{"formula": "GeSc4STe6", "sg": "P-3m1", "xc": "LDA", "remark": "doubtful: it includes the strain energy of another functional's geometry", "formation energy per atom [eV atom⁻¹]": -1.1}
{"formula": "intermetallic Ba₄Sr₆PdPt", "sg": "C2/m", "xc": "PET-OMAD-S (machine-learned potential)", "formation energy per atom [eV atom⁻¹]": -0.3}
{"formula": "copper aluminum sulfide (CuAlS₂)", "sg": "P4̄m2", "xc": "RPA@r2SCAN", "formation energy per atom [eV atom⁻¹]": -1.1}
{"formula": "intermetallic Zr₂Ga", "sg": "P6₃/mmc", "xc": "HSE06", "formation energy per atom [eV atom⁻¹]": -0.5, "measured": "Zr2Ga (I4/mcm): formation enthalpy -160 kJ/mol (give or take 0.022, by direct synthesis calorimetry)"}
{"formula": "RbAgTl2BrCl3", "sg": "Pm", "xc": "LDA", "remark": "doubtful: it includes the strain energy of another functional's geometry", "formation energy per atom [eV atom⁻¹]": -1.1}
{"formula": "ordered HfPtZn₀.₅Hg₀.₅", "sg": "C2/m", "xc": "PBEsol", "formation energy per atom [eV atom⁻¹]": -0.8}
{"formula": "ordered Sr₃Sn₀.₅Ge₀.₅O", "sg": "Fm3̄m", "xc": "MACE-MPA-0+D3(BJ) (machine-learned potential)", "formation energy per atom [eV atom⁻¹]": -1.6}
{"formula": "K2GaBiO4", "sg": "P2/m", "xc": "LDA", "formation energy per atom [eV atom⁻¹]": -1.7}
{"formula": "barium tantalum nitride (BaTaN₃)", "sg": "Cmcm", "xc": "BEEF-vdW", "formation energy per atom [eV atom⁻¹]": -0.8}
{"formula": "SrAu5", "sg": "F-43m", "xc": "PET-OMAD-S (machine-learned potential)", "formation energy per atom [eV atom⁻¹]": -0.4}
{"formula": "intermetallic HfWSn", "sg": "I4/mmm", "xc": "BLYP", "formation energy per atom [eV atom⁻¹]": 0.0}
{"formula": "Sr₂OS", "sg": "R3̄m", "xc": "LAK", "formation energy per atom [eV atom⁻¹]": -2.6}
{"formula": "cesium gold chloride (Cs₂AuCl)", "sg": "Cmcm", "xc": "LDA", "formation energy per atom [eV atom⁻¹]": -1.3}
{"formula": "InAu2Bi", "sg": "Pmmn", "xc": "AM05", "remark": "doubtful: it includes the strain energy of another functional's geometry", "formation energy per atom [eV atom⁻¹]": -0.1}
{"formula": "yttrium zirconium boride (YZrB₄)", "sg": "P6/mmm", "case": "(1,1) superlattice", "xc": "rev-vdW-DF2", "formation energy per atom [eV atom⁻¹]": -0.9}
{"formula": "intermetallic LaSrMg₄", "sg": "F4̄3m", "xc": "SCAN", "formation energy per atom [eV atom⁻¹]": -0.1}